Calculated properties

At the r2SCAN+rVV10 level, NaIn(TeO3)2 (space group Pbca) shows a formation energy of -1.51 eV/atom.

Experimentally, TiN (Fm-3m) has a formation enthalpy of -337.6 kJ/mol (298.15 K). At the AM05 level, TiN shows a formation energy of -1.82 eV/atom.

Experiment gives ZrS3 (P21/m) a formation enthalpy of -619.8 kJ/mol (powder, assessed value from Chemical Thermodynamics of Zirconium). At the revPBE level, ZrS3 (space group P2_1/m, #11) shows a formation energy of -1.17 eV/atom.

When Pr2O3 (P-3m1) is measured, the formation enthalpy is -1810 kJ/mol (powder, 298 K, solution calorimetry). At the HSE level, A-type Pr2O3 shows a formation energy of -3.38 eV/atom.

Measurements on MnTe2 (Pa-3) find a formation enthalpy of -30 kcal/mol (298 K). At the PET-OMATPES (a learned potential that was trained on r2SCAN), at its own relaxed structure and not DFT's level, pyrite-type MnTe2 (space group Pa-3) shows a formation energy of -0.45 eV/atom.

At the OFR2 level, Sm4GaSbS9 (space group Aea2, #41) shows a formation energy of -1.69 eV/atom.

At the revTPSS level, cubic Laves phase LaPt2 shows a formation energy of -1.03 eV/atom.

Measurements on ZrS2 (P-3m1) find a formation enthalpy of -577.4 kJ/mol (hexagonal, 298 K). According to optB86b-vdW, 1T-ZrS2 has a formation energy of -1.64 eV/atom.

Experimentally, SrO (Fm-3m) has a formation enthalpy of -592 kJ/mol (298 K). According to vdW-DF3-opt2, rock-salt SrO (space group Fm-3m, #225) has a formation energy of -2.98 eV/atom.

According to vdW-DF-cx, LaAuSb2 (space group P4/nmm, #129) has a formation energy of -0.80 eV/atom.

When MnFe2O4 (Fd-3m) is measured, the formation enthalpy is -292.8 kcal/mol (spinel, 298 K, galvanic cell EMF). At the RPBE level, spinel MnFe2O4 shows a formation energy of -1.25 eV/atom.

Experimentally, RbAuCl4 (C2/c) has a formation enthalpy of -614 kJ/mol (isoperibol solution calorimetry). According to B3LYP, RbAuCl4 (space group C2/c) has a formation energy of -1.05 eV/atom.

As measured, RuO2 (P42/mnm) has a formation enthalpy of -305 kJ/mol. At the rVV10 level, rutile RuO2 shows a formation energy of -1.25 eV/atom.

According to revPBE, α-AgGaO2 (space group R-3m, #166) has a formation energy of -1.10 eV/atom.

According to r2SCAN+D4, Rb(H2SeO3)(HSeO3) (space group P2_12_12_1, #19) has a formation energy of -1.12 eV/atom.

Measurements on MgAl2O4 (Fd-3m) find a formation enthalpy of -548.76 kcal/mol (298 K). At the revTPSS level, MgAl2O4 spinel (space group Fd-3m) shows a formation energy of -3.04 eV/atom.

According to revTPSS, CsYCdSe3 (space group Cmcm, #63) has a formation energy of -1.45 eV/atom.

Experiment gives PbCl2 (Pnma) a formation enthalpy of -359 kJ/mol (orthorhombic). At the PET-OMat (a learned potential that was trained on PBE), at its own relaxed structure and not DFT's level, orthorhombic PbCl2 shows a formation energy of -1.15 eV/atom.

According to SCAN, Mn5Si3O12 garnet has a formation energy of -2.43 eV/atom.

According to optB86b-vdW, TaPt3 (space group P2_1/m, #11) has a formation energy of -0.73 eV/atom.

Measurements on GdRu2 (P63/mmc) find a formation enthalpy of -65.1 kJ/mol, or -0.2249 eV/atom (powder, direct synthesis calorimetry). According to rVV10, C14 GdRu2 has a formation energy of -0.28 eV/atom.

According to HSE, La5Ge3 (space group P6_3/mcm, #193) has a formation energy of -0.83 eV/atom.

Experimentally, YIr (Pm-3m) has a formation enthalpy of -132 kJ/mol (powder, direct synthesis calorimetry at 1473 K). According to HSEsol, B2 YIr (space group Pm-3m, #221) has a formation energy of -0.89 eV/atom.

In the lab, MnWO4 (P2/c) shows a formation enthalpy of -315.52 kcal/mol (298 K, derived using literature thermochemical data, hydrogen reduction equilibrium). According to BLYP, huebnerite MnWO4 has a formation energy of -2.12 eV/atom.

In the lab, Co2TiSn (Fm-3m) shows a formation enthalpy of -154 kJ/mol, or -0.398 eV/atom (powder, 298 K, high-temperature direct synthesis calorimetry). According to r2SCAN+D4, full-Heusler Co2TiSn has a formation energy of -0.40 eV/atom.

At the GGA-PBEsol level, CsDyCdSe3 (space group Cmcm, #63) shows a formation energy of -1.37 eV/atom.

In the lab, WSi2 (I4/mmm) shows a formation enthalpy of -22 kcal/mol, or -0.318 eV/atom (C11 tetragonal). At the revTPSS level, tetragonal WSi2 (space group I4/mmm) shows a formation energy of -0.50 eV/atom.

Measurements on MgS (Fm-3m) find a formation enthalpy of -346 kJ/mol (298.15 K). At the HSE level, niningerite (MgS) shows a formation energy of -1.58 eV/atom.

At the revPBE level, Cs2MgGe3Se8 (space group P2_12_12_1, #19) (remark: it relaxed far from the starting structure) shows a formation energy of -0.72 eV/atom.

When ScB2 (P6/mmm) is measured, the formation enthalpy is -307 kJ/mol (298 K, solute-solvent drop calorimetry). According to AM05, AlB2-type ScB2 has a formation energy of -0.88 eV/atom.

In the lab, Tl2Te (C2/c) shows a formation enthalpy of -80.3 kJ/mol (298 K). At the GGA-PBEsol level, Tl2Te (space group C2/c, #15) shows a formation energy of -0.24 eV/atom.

At the GGA-PBE level, TmAu3 (space group Pmmn) shows a formation energy of -0.74 eV/atom.